According to DFT (PBEsol), MgHgZn2Se4 in P-4m2 has an energy of formation of -0.67 eV per atom.
At the DFT (PBEsol) level, InB3Sb4 in Cm shows a density of states within about 0.2 eV of the Fermi level of 0.144 states/eV per atom.
At the r2SCAN meta-GGA level, Zr$_{2}$O in P-3m1, No. 164 shows a volume of 16.1 Å³ per atom.
Measurements on unstrained AgAlSe2 (I-42d) find a volume of 23.83 Å³/atom (diffraction). At the revTPSS level, AgAlSe$_{2}$ in P3m1, No. 156 (-1.5% strain applied along the [1-100] axis) shows a volume of 21.0 Å³ per atom.
According to SevenNet-0 (machine-learned potential), Mn$_{2}$FeSi$_{3}$ in Cmmm, No. 65 has a volume of 13.8 Å³ per atom.
According to DFT-LDA, CrB-type NbB in Cmcm has a density of states within about 0.2 eV of the Fermi level of 0.239 states/eV per atom and a mean Fermi velocity of 6.020 10⁵ m/s.
Experiment gives PbSe (Fm-3m) a = 6.124 Å (cubic, 299 K) and a density of 8.274 g/cm³ (NaCl type, 300 K). At the DFT (PBEsol) level, rock-salt PbSe in Fm-3m shows a lattice constant a of 6.102 Å, a density of 8.364 g/cm³ and a mean distance to the nearest neighbour of 3.051 Å.
According to r2SCAN meta-GGA, Mo3PtSe8 in R-3 has a density of 7.713 g/cm³, a mean distance to the nearest neighbour of 2.563 Å, a lattice constant a of 8.807 Å, a lattice constant c of 10.72 Å and a mean distance from the Pt site to its 6 nearest neighbours of 2.593 Å.
At the PBEsol+D3 level, AlN in Fm-3m, No. 225 ((110) biaxial strain, ε = -1%) shows an energy relative to the unstrained cell of 3.671 meV/atom and a mean in-plane stress, positive in tension of -7.338 GPa.
According to r2SCAN+SOC, TiCrRu5Ir in Amm2 has a volume of 13.6 Å³ per atom.
At the DFT (PBEsol) level, Ir$_{2}$Ni in Immm, No. 71 shows a resistivity at 300 K of 10.2 μΩ cm.
According to MACE-MPA-0+D3(BJ) (machine-learned potential), Si3GeS8 in I-42m has a bulk modulus of 27 GPa.